At the MACE-MPA-0 (machine-learned potential) level, Ni4AgCuSn2 in R-3m, rhombohedral shows a B0 of 141 GPa.
At the PET-OMat-S (machine-learned potential) level, CoCuAl in Imma, orthorhombic shows a B0 of 136 GPa.
According to MACE-MPA-0 (machine-learned potential), Pb2SSe in Fd-3m, cubic has a B0 of 46 GPa.
According to MACE-MPA-0 (machine-learned potential), LaYRu4Sb4 in C2/m has a B0 of 112 GPa.
According to DFT (PBEsol), CuAl2 in I4/mmm has a B0 of 104 GPa. Measurements on CuAl2 (I4/mcm) find a bulk modulus of 117 GPa (powder, equation of state fit).
According to DFT (PBEsol), Mg2Pt3O8 in P6_3mc, hexagonal has a B0 of 138 GPa.
At the PET-MAD-S 1.6 (machine-learned potential) level, Ga5InN6 in P4/mmm, tetragonal shows a B0 of 233 GPa.
At the MACE-MPA-0 (machine-learned potential) level, L12 NaPb3 shows a B0 of 33 GPa.
According to DFT (PBE), ZnTe (zinc telluride) in F-43m, cubic has a B0 of 43 GPa. In experiments on it, the bulk modulus is 50 GPa.
At the EAM (force field) level, TaW2Mo in Pmmm shows a B0 of 262 GPa.
According to PBE+D3(BJ), Ta2Mo2Se7Te in P3m1, trigonal has a B0 of 52 GPa.
According to r2SCAN meta-GGA, Laves phase CsBi2 has a B0 of 30 GPa.